4H-zinc monosulfide [#186], P63mc configuration 1 prior to optimization by LDA -> volume 19.0 Å³/atom; vs measured: volume = 19.81 Å³/atom (4-layer polytype, diffraction)
HgPBr [Cm], -1.5% biaxial strain in the (001) plane by PBE+D3(BJ) -> volume 27.8 Å³/atom